Calculated properties

At the r²SCAN+rVV10 level, C2H5Cu2N5O5S in P21/c shows a volume of 9.4 Å³/atom. When it is measured, the volume is 9.69 Å³/atom (293 K, diffraction).
At the r²SCAN+rVV10 level, BiK<sub>2</sub>Fr<sub>4</sub>Sb in #187 shows a volume of 52.5 Å³/atom.
According to r2SCAN, MgIr4Zn8 in I4/mmm has a volume of 15.4 Å³/atom.
At the r²SCAN+rVV10 level, C<sub>14</sub>H<sub>20</sub>N<sub>2</sub>O in #2 shows a volume of 7.6 Å³/atom.